First-principles data

r²SCAN predicts that W2MoSi6 (tungsten molybdenum silicide) in No. 69 has an a-axis lattice constant of 4.539 Å, a b-axis lattice constant of 7.809 Å, a cell parameter along the c axis of 13.61 Å, a crystal density of 8.705 g/cm^3 and a ⟨dNN⟩ of 2.586 Å.
HSE06 gives Zn2Cd4SeTe5 in No. 156 (+3% biaxial strain in the (0001) plane) an a-axis lattice constant of 4.625 Å, a cell parameter along the c axis of 21.62 Å, a crystal density of 5.381 g/cm^3, a ⟨dNN⟩ of 2.730 Å, a shortest center-to-vertex distance in the Cd coordination polyhedron of 2.765 Å and a d_max from Cd to its first coordination shell of 2.840 Å.
r²SCAN predicts that hexagonal MoP has an a-axis lattice constant of 3.236 Å, a cell parameter along the c axis of 3.180 Å, a crystal density of 7.309 g/cm^3, a ⟨dNN⟩ of 2.453 Å and an average nearest-neighbor distance around P (CN = 6) of 2.453 Å. As measured, it has a = 3.22, c = 3.19 Å and a density of 7.2 g/cm³ (X-ray).
r²SCAN predicts that Hf4IrAu in P4/mmm has an a-axis lattice constant of 3.243 Å, a cell parameter along the c axis of 11.13 Å, a crystal density of 15.64 g/cm^3, a ⟨dNN⟩ of 2.896 Å, a shortest center-to-vertex distance in the Au coordination polyhedron of 2.959 Å and a d_max from Au to its first coordination shell of 3.243 Å.
r²SCAN gives MgSbSe2I in No. 12 an a-axis lattice constant of 13.54 Å, a b-axis lattice constant of 4.058 Å, a cell parameter along the c axis of 10.35 Å, a crystal density of 5.033 g/cm^3, a ⟨dNN⟩ of 2.702 Å and a β (conventional cell) of 91.67 degrees.
GGA-PBEsol predicts that MnInAl2 intermetallic in No. 139 has an a-axis lattice constant of 3.901 Å, a cell parameter along the c axis of 8.209 Å, a crystal density of 5.947 g/cm^3 and a ⟨dNN⟩ of 2.759 Å.
r²SCAN predicts that ordered Sn0.5Ge1.5C in No. 156 has an a-axis lattice constant of 3.610 Å, a cell parameter along the c axis of 9.030 Å, a crystal density of 5.877 g/cm^3, a ⟨dNN⟩ of 2.050 Å, a shortest center-to-vertex distance in the Sn coordination polyhedron of 2.215 Å and a d_max from Sn to its first coordination shell of 2.215 Å.
r²SCAN gives MgZn2O3 (magnesium zinc oxide) in No. 139 (at 3 GPa) an a-axis lattice constant of 2.992 Å, a cell parameter along the c axis of 12.68 Å, a crystal density of 5.940 g/cm^3, a ⟨dNN⟩ of 2.105 Å, a shortest center-to-vertex distance in the O coordination polyhedron of 2.093 Å and a d_max from O to its first coordination shell of 2.128 Å.